crystal & space group & system & method & remark & result & measured \\
\hline
MoSTe & Cm & -3% uniaxial strain along [010] & PET-OMat-S+D3(BJ) (machine-learned potential) & - & V/N 21 Å^3/atom & - \\
SrO2 & Immm & +2% uniaxial strain along [100], other dimensions held & r2SCAN meta-GGA & - & total energy per atom referenced to zero strain 2.179 meV/atom; longitudinal stress in uniaxial tension (+) or compression (−) 2.622 GPa & - \\
zinc-blende BeSe & - & - & r2SCAN+rVV10 & - & V/N 17 Å^3/atom & - \\
hexagonal AlBr$_{2}$I & P6$_{3}$/mmc & - & PET-OMat-S (machine-learned potential) & - & V/N 33 Å^3/atom & - \\
orthorhombic CsPO$_{3}$ & Immm & - & PBEsol+D3(BJ) & - & enthalpy of formation -2.3 eV per atom & CsPO3 (P21/c): formation enthalpy = -1241 kJ/mol (298.15 K, National Bureau of Standards evaluation) \\
hexagonal Ti$_{4}$GaC$_{2}$Se & P-6m2 & - & r2SCAN+SOC & - & density of states within about 0.2 eV of the Fermi energy 0.260 states/eV per atom & - \\
monoclinic Sr$_{2}$LaTaO$_{6}$ & C2/m & - & WC & - & directionally averaged hole effective mass (harmonic mean) 3.166 mₑ & - \\
hexagonal NbCuSn & P6$_{3}$/mmc & - & DFT (PBEsol) & - & density of states within about 0.2 eV of the Fermi energy 0.904 states/eV per atom; Hill shear modulus 47.39 GPa; VRH-averaged elastic modulus E 129.0 GPa; Poisson's ratio (Voigt–Reuss–Hill average) 0.361; longitudinal sound speed in the polycrystalline material 4.874 km s⁻¹; shear sound speed (polycrystalline) 2.273 km s⁻¹ & - \\
trigonal Ga$_{8}$P$_{4}$As$_{3}$Sb & P3m1 & with the lattice vectors of In$_{8}$P$_{4}$As$_{3}$Sb & PET-MAD-S 1.6+D3(BJ) (machine-learned potential) & without LO-TO splitting & maximum zone-center phonon frequency (no LO-TO splitting) 301 1/cm & - \\
YCuMnGe2 & I-4m2 & -1.5% uniaxial strain along [110] & r2SCAN meta-GGA & - & V/N 17 Å^3/atom & - \\
B5N4P & I-4 & - & DFT-LDA & - & V/N 7 Å^3/atom & - \\
tetragonal MgBi$_{2}$O$_{6}$ & P4$_{2}$/mnm & +1% biaxial strain parallel to (001) & HSE06 hybrid DFT & - & V/N 13 Å^3/atom & - \\
In3AlS6 & Cm & - & r2SCAN+D3(BJ) & without LO-TO splitting & maximum zone-center phonon frequency (no LO-TO splitting) 545 1/cm & - \\
cubic YAu$_{5}$ & F-43m & - & r2SCAN meta-GGA & - & density of states within about 0.2 eV of the Fermi energy 0.520 states/eV per atom; Hill shear modulus 24.44 GPa; VRH-averaged elastic modulus E 69.08 GPa; elastic tensor component C$_{11}$ 161.6 GPa; elastic tensor component C$_{12}$ 118.0 GPa; elastic tensor component C$_{44}$ 26.42 GPa & - \\
Ga2C & P63/mmc & - & PET-MAD-S 1.6 (machine-learned potential) & - & lowest q = 0 optical phonon frequency ν$_{opt}$ (minus sign if imaginary) 68.01 1/cm & - \\
rhombohedral Ba$_{4}$As$_{2}$HBr & R-3m & +3% biaxial strain parallel to (0001) & DFT-LDA & doubtful & average high-frequency dielectric constant 7.056; zero-frequency electronic refractive index (directional average) 2.656 & - \\
hexagonal Hf$_{4}$ZnSnC$_{2}$ & P-6m2 & - & vdW-DF3-opt2 & - & V/N 17 Å^3/atom & - \\
tetragonal BaCo$_{2}$Sb$_{2}$ & I4/mmm & with the lattice vectors of BaRh$_{2}$Sb$_{2}$ & PBEsol+SOC & - & total magnetic moment per atom 0.2 Bohr magnetons per atom & - \\
trigonal Zr$_{3}$SeTe$_{5}$ & P3m1 & +1.6% equibiaxial strain in (0001), other strain components zero & r2SCAN+D3(BJ) & - & average distance from each atom to its closest neighbor 2.868 angstrom; d$_{min}$(Zr–first shell) 2.710 angstrom; longest Zr bond length in the first coordination shell 2.936 angstrom & - \\
A15 V$_{3}$Au & Pm-3n & +1.2% biaxial strain parallel to (001) & r2SCAN meta-GGA & - & D$_{calc}$ 10.08 g/cm3; average distance from each atom to its closest neighbor 2.486 angstrom; d$_{min}$(V–first shell) 2.403 angstrom; longest V bond length in the first coordination shell 2.996 angstrom; strain perpendicular to the (001) plane -0.719 % & - \\
cubic RuZnGaAl & F-43m & - & OFR2 & - & V/N 14 Å^3/atom & - \\
monoclinic CaAl$_{4}$O$_{7}$ & C2/c & - & DFT (PBEsol) & - & enthalpy of formation -3.1 eV per atom & formation enthalpy = -3999.1 kJ/mol (298 K) \\
hcp Cd & - & at p = 1.5 GPa & SOGGA & - & V/N 20 Å^3/atom & Cd (P63/mmc) at ambient pressure: volume = 21.59 Å³/atom (diffraction) \\
trigonal CsGaCdBr$_{6}$ & P312 & - & HSE06 hybrid DFT & - & V/N 38 Å^3/atom & - \\
tetragonal WPd$_{3}$ & I4/mmm & - & DFT (PBEsol) & - & lowest q = 0 optical phonon frequency ν$_{opt}$ (minus sign if imaginary) 123.3 1/cm & - \\
HfWCu & P4/nmm & - & PET-MAD-S 1.6 (machine-learned potential) & - & Hill shear modulus 77.51 GPa; VRH-averaged elastic modulus E 200.4 GPa; elastic tensor component C$_{11}$ 253.8 GPa; elastic tensor component C$_{12}$ 112.3 GPa; elastic tensor component C$_{13}$ 115.4 GPa; elastic tensor component C$_{33}$ 255.3 GPa & - \\
Au4CuGaAs & No. 123 & - & HSE06 hybrid DFT & doubtful: it relaxed to a cell whose proportions differ from the given one's by over 8% & density of states within about 0.2 eV of the Fermi energy 0.267 states/eV per atom & - \\
Ag3Cu2In & P-6m2 & - & r2SCAN+SOC & - & V/N 16 Å^3/atom & - \\
cubic NiSe & Fm-3m & - & PBEsol+SOC & - & density of states within about 0.4 eV of the Fermi energy 0.758 states/eV per atom & - \\
rhombohedral In$_{2}$GaAlSb$_{4}$ & R3m & - & HSE06 hybrid DFT & - & calculated lowest direct bandgap 0.461 eV & - \\
rhombohedral LuGa$_{2}$AlO$_{6}$ & R-3 & - & r2SCAN meta-GGA & - & lowest q = 0 optical phonon frequency ν$_{opt}$ (minus sign if imaginary) 92.30 1/cm & - \\
tetragonal InAl$_{5}$ & P4/mmm & - & r2SCAN meta-GGA & - & V/N 18 Å^3/atom & - \\